Simulation summary

[GFN1-xTB (tight binding)] InN in F-43m, at 5 GPa: cell volume per atom = 16.4 A^3/atom; vs experiment: InN (P63mc) at ambient pressure: volume 15.39 Å³/atom (diffraction)